Computed values

Zn5CdBe2S4Te4 (Cm) | r2SCAN | cell volume per atom 23.2 Å3/atom
zircon-type HfSiO4 | LDA | cell volume per atom 10.5 Å3/atom [experiment: volume 10.73 Å³/atom (diffraction)]
monoclinic HfTaSe2Te2 (#8) | rVV10 | cell volume per atom 26.7 Å3/atom
rhombohedral InTe (#166) | HSE06+D3 | cell volume per atom 36.6 Å3/atom [experiment: InTe (Fm-3m): volume 29.22 Å³/atom (diffraction)]
Sr2AsCl (R-3m) | PBEsol+D3(BJ) | cell volume per atom 28.8 Å3/atom
trigonal Y4Cu3AgSe8 (#156) | r2SCAN | cell volume per atom 23.9 Å3/atom
cubic CoCu2 (#225) | PBEsol | cell volume per atom 13.4 Å3/atom
monoclinic Gd2Bi2S3O3 (#8) | PBEsol | cell volume per atom 21.9 Å3/atom
Al2InGa3PAs5 (R3) | HSE06 | cell volume per atom 23.2 Å3/atom
tetragonal Sn3Te (#123) | r2SCAN | cell volume per atom 30.0 Å3/atom
MgGeN2 (I-42d) | r2SCAN | cell volume per atom 11.7 Å3/atom
orthorhombic RbCa2Cl5 (#71) | PET-OMAD-S+D3(BJ) (machine-learned potential) | cell volume per atom 25.1 Å3/atom